Calculated properties

Crystal, Symmetry, System, Method, Remark, Theoretical band-gap energy [eV], experiment
Gd16AgCu15O48, C2/m, -, HSE, -, 1.53, -
AlGeSe, R-3m, -, HSE06+D3, -, 1.06, -
SrCa3Cu4N4, P-4m2, -, HSE, -, 1.17, -
BaHg2S3, C2, -, r²SCAN+rVV10, -, 2.41, -
GaSiSe, R-3m, -, HSE, -, 1.53, -
FeSbS, P21/c, -, rev-vdW-DF2, -, 0.54, -
BaMgSe2, Pnma, -, HSE, -, 2.93, -
TlAg3Al4O12, Im-3, -, HSE, -, 2.45, -
β-Sb2O3, -, start: r²SCAN, GW (G₀W₀@r²SCAN), -, 3.83, "optical gap = 3.32 eV (taking the transition as direct, at an unstated temperature, by diffuse reflectance, on a powder)"
ZnIn14TcO24, P-1, -, r²SCAN, -, 1.06, -
Ba2BiInSeS4, Cmc21, -, HSE, -, 2.40, -
Mn5FeCr6N12, P4mm, -, r²SCAN, -, 0.00, -
Ba24Sb7(BO3)8Cl, Cm, -, HSEsol, -, 0.64, -
NaB3As, P-3m1, -, HSE, -, 3.12, -
YFe2Co5B2, Cmmm, -, r²SCAN, -, 0.00, -
Nb4WC5, I4/m, -, r²SCAN, -, 0.00, -
K24Mo11O45, Pm, -, HSE, -, 2.21, -
CrVSbO8, C2221, -, r²SCAN+rVV10, -, 1.28, -
LiTb4Ni, Cmc21, -, r²SCAN, 4f levels left out, 0.00, -
TiGe3Si8N16, Pm, -, HSE, -, 3.38, -
GaRhSe3, R3m, -, HSE, -, 1.38, -
Ni27Bi15S16, P1, -, r²SCAN, -, 0.00, -
Sr2CoAlO5, Ima2, -, HSE, -, 2.36, -
orthorhombic Ba2SiO4, Pnma, -, DD-r²SCANH with spin-orbit coupling, -, 7.95, -